Calculated properties

LDA predicts that simple cubic Bi has a volume of 32.7 Å³ per atom. Measurements on Bi (R-3m) find a volume of 35.38 Å³/atom (diffraction).
PBEsol gives CaNi2P2 in I4/mmm a volume of 13.8 Å³ per atom.
PBE gives face-centered cubic Mo a volume of 16.1 Å³ per atom. As measured, Mo (Im-3m) has a volume of 15.58 Å³/atom (diffraction).
PET-MAD-S 1.6 (machine-learned potential) gives Ga₆N₅P in Cm, No. 8 a volume of 12.6 Å³ per atom.